DFT results

At the PBE+D3(BJ) level, SbVSe4 [P-6m2] shows an a-axis length of 3.468 Å, a c-axis length of 12.84 Å, a ρ of 6.067 g/cm3, a mean nearest-neighbour distance of 2.653 Å, a smallest first-neighbour distance of selenium of 2.532 Å and a distance from Se to its farthest first-shell neighbor of 2.773 Å.

At the PBEsol level, double perovskite Sr2CuTeO6 shows an a-axis length of 5.399 Å, a c-axis length of 8.556 Å, a ρ of 6.157 g/cm3 and a mean nearest-neighbour distance of 2.077 Å. As measured, it has a = 5.432, c = 8.467 Å (powder XRD).

At the PBE level, Hf3ZrO8 [P-4m2] (at 12 GPa) shows an a-axis length of 3.545 Å, a c-axis length of 10.18 Å, a ρ of 9.794 g/cm3 and a mean nearest-neighbour distance of 2.066 Å.

At the PBEsol level, Pb3S2Se [I4/mmm] shows an a-axis length of 4.225 Å, a c-axis length of 17.90 Å, a ρ of 7.946 g/cm3, a mean nearest-neighbour distance of 2.947 Å, a smallest first-neighbour distance of selenium of 2.988 Å and a distance from Se to its farthest first-shell neighbor of 3.042 Å.

According to PBE+D3(BJ), BiSb3S3Te3 [R3m] (-3% uniaxial strain along [100]) has an a-axis length of 4.035 Å, a c-axis length of 57.52 Å, a ρ of 6.345 g/cm3, a mean nearest-neighbour distance of 2.819 Å, a smallest first-neighbour distance of bismuth of 2.725 Å and a distance from Bi to its farthest first-shell neighbor of 2.745 Å.

According to PBEsol, BeGeCTe [I212121] has an a-axis length of 4.908 Å, a unit-cell edge length b of 4.972 Å, a c-axis length of 10.88 Å, a ρ of 5.534 g/cm3, a mean nearest-neighbour distance of 2.074 Å and a smallest first-neighbour distance of tellurium of 2.537 Å.

At the PBEsol level, NaLiAl2O4 [C2/m] shows an a-axis length of 10.22 Å, a unit-cell edge length b of 2.842 Å, a c-axis length of 4.934 Å, a ρ of 3.468 g/cm3, a mean nearest-neighbour distance of 1.988 Å and an angle β between the conventional lattice vectors a and c of 98.96 deg.

At the r²SCAN level, Cd3SeTe2 [Imm2] (+1.5% biaxial strain in the (010) plane) shows an a-axis length of 4.613 Å, a unit-cell edge length b of 13.44 Å, a c-axis length of 6.496 Å, a ρ of 5.537 g/cm3, a mean nearest-neighbour distance of 2.738 Å and a smallest first-neighbour distance of selenium of 2.673 Å.